{"formula": "ZrTiN2", "sg": "R-3m", "case": "neutral Ti vacancy, 28-atom cell", "xc": "optB88-vdW", "density of states within about 0.4 eV of the Fermi level [states/eV per atom]": 0.283}
{"formula": "MnIrB₄", "sg": "Pmm2", "xc": "DFT-PBE", "remark": "without LO-TO splitting", "highest zone-center phonon [cm⁻¹]": 892}
{"formula": "HfZrN₂", "sg": "P6̄m2", "case": "C-on-N substitution, C doping level: 12.5%", "xc": "DFT-r2SCAN", "lattice constant a [Å]": 3.172, "lattice constant c [Å]": 5.466, "mean distance from the doped site to its 6 nearest neighbours [Å]": 2.274, "change in volume per atom [%]": 1.012}
{"formula": "Ga₄AlSb₅", "sg": "Imm2", "xc": "MACE-MPA-0 (machine-learned potential)", "shear modulus (Hill average) [GPa]": 25.53, "Young's modulus (Hill average) [GPa]": 65.46}
{"formula": "Nb₃V(100) slab", "sg": "Pmma", "case": "8.0 Å thick film", "xc": "DFT-PBE", "remark": "doubtful: it includes the strain energy of another functional's geometry", "surface energy [J/m²]": 2.31}
{"formula": "zinc-blende GaN", "sg": "F-43m", "observed": "GaN (P63mc): longitudinal speed of sound = 7.8 km/s (from the single-crystal elastic constants), transverse speed of sound = 4.44 km/s (from the single-crystal elastic constants), Debye temperature = 600 K (298 K)", "xc": "r2SCAN+D4", "longitudinal speed of sound in a polycrystal [km/s]": 7.519, "transverse speed of sound in a polycrystal [km/s]": 4.260, "elastic Debye temperature [K]": 627.8}
{"formula": "FeCu₄Al₅", "sg": "P4/mmm", "case": "Co-on-Fe substitution, site fraction 1/4", "xc": "DFT-PBEsol", "substitution energy [eV]": -0.31}
{"formula": "SiC(101̄0) slab", "sg": "P6₃/mmc", "case": "12.4 Å thick film", "observed": "SiC (alpha, P63mc): work function = 4.6 eV (300 K)", "xc": "DFT (LDA)", "work function [eV]": 6.05}
{"formula": "Li₂NbBiO₆(112̄0) slab", "sg": "R3̄", "case": "10.5 Å thick film", "xc": "DFT-PBEsol", "computed smallest direct gap [eV]": 0.875}
{"formula": "PtPdGe₂(010) slab", "sg": "Pmc2₁", "case": "12.3 Å thick film", "xc": "DFT-PBEsol", "work function [eV]": 4.77}
{"formula": "Ag3In4", "sg": "Amm2", "xc": "DFT-PBEsol", "lattice constant a [Å]": 3.366, "lattice constant b [Å]": 4.660, "lattice constant c [Å]": 18.79}
{"formula": "ZrSSe", "sg": "P3̄m1", "case": "2D form, 1L", "xc": "PBE+D3(BJ)", "remark": "doubtful", "electron affinity [eV]": 5.61}
{"formula": "demicheleite-(Cl) (BiSCl)", "case": "neutral Cl vacancy, 24-atom simulation cell, with respect to the elemental phases", "xc": "DFT (LDA)", "formation energy [eV]": 2.75}
{"formula": "BaSr₃F₈", "sg": "R3̄m", "case": "Na-on-Sr substitution (site 2 of 2), site fraction 1/9", "xc": "DFT-PBEsol", "computed widest gap near the Fermi level [eV]": 6.700, "computed gap between filled and empty levels [eV]": 0.000}
{"formula": "PbCdTe₂(100) slab", "sg": "Pmn2₁", "case": "4.6 Å thick film", "xc": "PET-OMAD-S (machine-learned potential)", "surface energy [J/m²]": 0.16}
{"formula": "Zr₂N(001) slab", "sg": "P4₂/mnm", "case": "8.2 Å thick film", "xc": "PET-OMat-S (machine-learned potential)", "surface energy [J/m²]": 2.02}
{"formula": "InGaBi2", "sg": "P42/nmc", "case": "(001) surface, 4.9 Å film", "xc": "DFT-PBE", "surface energy [J/m²]": 0.20}
{"formula": "ScIn₃AlGaN₆", "sg": "Cm", "xc": "PET-OMAD-S (machine-learned potential)", "formation energy [eV per atom]": -0.59}
{"formula": "In₃AlGaP₅", "sg": "Cm", "xc": "PET-MAD-S 1.6 (machine-learned potential)", "formation energy [eV per atom]": -0.46}
{"formula": "SnGeS₂Se₂", "sg": "C2/m", "case": "2D form, 1L", "xc": "r2SCAN+D3(BJ)", "cleavage energy [J/m²]": 0.28}
{"formula": "Ca₃Ag₃P₂As(101̄0) slab", "sg": "P6̄2m", "case": "18.1 Å thick film", "xc": "PET-MAD-S 1.6 (machine-learned potential)", "surface energy [J/m²]": 1.05}
{"formula": "cubic SrF2", "sg": "Fm-3m", "case": "(111) surface, 16.6 Å film", "observed": "SrF2 (Fm-3m): ionisation energy = 10.96 eV (printed as work function, Fermi energy plus half the gap)", "xc": "DFT-r2SCAN", "ionization energy [eV]": 8.10}
{"formula": "zinc-blende CdSe", "sg": "F4̄3m", "case": "Ag-on-Cd substitution, site fraction 1/16", "xc": "DFT-PBEsol", "remark": "doubtful", "net spin moment of the cell [μB]": 0.019, "largest spin moment on one atom [μB]": 0.002}
{"formula": "ZnCdHg₈S₁₀", "sg": "C222", "xc": "PET-MAD-S 1.6+D3(BJ) (machine-learned potential)", "bulk modulus [GPa]": 59}